First-principles data

PBEsol run on Ge5Si5C4 (R3m), at p = 2 GPa finished: density of states within about 0.4 eV of the Fermi level = 0.214 states/eV per atom
PET-OMat-S (machine-learned potential) run on MgCd4SSe4 (R3m) finished: bulk modulus = 46 GPa
PBEsol run on MnHg3Se4 (P-43m), (111) biaxial strain, ε = +0.5% finished: density of states within about 0.2 eV of the Fermi level = 0.063 states/eV per atom, spin polarisation near the Fermi level = 63.34 %, largest spin moment on one atom = 4.146 μB, magnetocrystalline anisotropy (positive for an easy axis) = 0.000 meV/atom, magnetocrystalline anisotropy per volume (positive for an easy axis) = -0.002 MJ/m³, energy relative to the unstrained cell = 0.308 meV/atom
PBEsol run on CrTiTaC3 (Imm2), on the lattice of CrZrTaC3 finished: density of states within about 0.2 eV of the Fermi level = 0.502 states/eV per atom, spin polarisation near the Fermi level = 38.84 %, largest spin moment on one atom = 2.012 μB
r2SCAN run on CuAlS2 (P42/m) finished: mean electron mass = 0.58 m_e; vs experiment: CuAlS2 (I-42d): electron mass 0.12 m_e (single crystal, exciton reflectivity analysis)
r2SCAN+rVV10 run on Cr4Ge2CN (P-3m1), spin-unpolarized finished: density of states within about 0.4 eV of the Fermi level = 0.972 states/eV per atom
PBEsol run on LaAgO3 (Ama2) finished: bulk modulus = 111 GPa
PET-OMat-S+D3(BJ) (machine-learned potential) run on Y2InGaAl3Sb7 (Cm) finished: energy of formation = -0.2 eV/atom
r2SCAN+rVV10 run on La2PbI2 (R-3m) finished: energy of formation = -1.5 eV/atom
HSE06 run on Ca3SiO (Imma), uniaxially strained by +2% along [100], zero transverse strain finished: theoretical smallest direct gap = 0.573 eV, energy relative to the unstrained cell = 3.233 meV/atom, uniaxial stress, positive in tension = 2.570 GPa; vs experiment: unstrained Ca3SiO (Imma): band gap 0.87 eV (powder, diffuse reflectance)
r2SCAN run on Zr2Mn3In (R-3m), at 5 GPa finished: volume = 15 Å³/atom
PET-OMAD-S (machine-learned potential) run on ZrTa3Pt2Ge4 (P-1) finished: energy of formation = -0.5 eV/atom
HSE06 run on YFeC2 (Amm2) finished: theoretical band gap = 0.0 eV
HSE06 run on HgSnGePAs (Pm) finished: volume = 25 Å³/atom
AM05 run on ScHfFeGe2 (C2/m) (remark: doubtful: it includes the strain energy of another functional's geometry) finished: energy of formation = -0.7 eV/atom
optB86b-vdW run on monoclinic ScOF, (001) biaxial strain, ε = +2% finished: theoretical band gap = 4.3 eV
r2SCAN run on Fe3NiS6 (R-3) (remark: doubtful) finished: volume = 16 Å³/atom
LDA run on SnF4 (C2/c) finished: mean electron mass = 0.40 m_e
r2SCAN run on LiSc4Ru2 (R-3m) finished: volume = 19 Å³/atom
WC run on Fe2InGa3Se8 (C2), (001)-layered antiferromagnetic order (remark: doubtful: it includes the strain energy of another functional's geometry) finished: energy relative to the ferromagnetic start = 7.77 meV per Fe atom
HSE06 run on Ni2AuCuSn4 (P312) (remark: doubtful: it includes the strain energy of another functional's geometry) finished: energy relative to the P-3m1 order = 8.398 meV/atom
HSE06 run on CsY2TlTe4 (P-6m2), (0001) biaxial strain, ε = -1.2% finished: theoretical smallest direct gap = 2.490 eV, hole mass (harmonic mean over directions) = 0.574 m_e, energy relative to the unstrained cell = 1.990 meV/atom, mean in-plane stress, positive in tension = -0.703 GPa
GW (G0W0@HSE06) run on PbSnSe2 (P21/m), on the lattice of PbSnS2 finished: theoretical band gap = 0.3 eV
PBEsol run on Ca4ZnTe4S (Immm) finished: energy of formation = -1.4 eV/atom
vdW-DF3-opt1 run on Al3BiTe2 (I4/mmm) finished: theoretical band gap = 0.0 eV
r2SCAN run on Ta2TiCo9 (R3m) finished: density = 11.30 g/cm³, mean distance to the nearest neighbour = 2.456 Å, lattice constant a = 5.088 Å, lattice constant c = 18.49 Å, mean distance from the Ti site to its 12 nearest neighbours = 2.545 Å
r2SCAN run on Ga2Se3 (P61) finished: mean electron mass = 0.18 m_e
r2SCAN run on TaW2B4 (Immm) finished: reflectance at 589 nm = 68.69 %, refractive index at 589 nm = 2.755, refractive index at 193 nm = 2.170
r2SCAN run on TiMoFe2As4 (Pm), at the lattice parameters of CrMoFe2As4 finished: mean distance to the nearest neighbour = 2.449 Å, mean distance from the Ti site to its 6 nearest neighbours = 2.547 Å
PET-MAD-S 1.6+D3(BJ) (machine-learned potential) run on Ge3Cl8 (F-43c), at p = 6 GPa finished: volume = 23 Å³/atom
r2SCAN run on La8Sc2Sb2SeS3 (C2/m) finished: density = 5.604 g/cm³, mean distance to the nearest neighbour = 3.028 Å, lattice constant a = 13.73 Å, lattice constant b = 8.456 Å, lattice constant c = 9.278 Å, β of the conventional cell = 117.0 °
PET-OMat-S (machine-learned potential) run on La4GeP2Se (Cmmm) finished: energy relative to the P2/m order = 22.90 meV/atom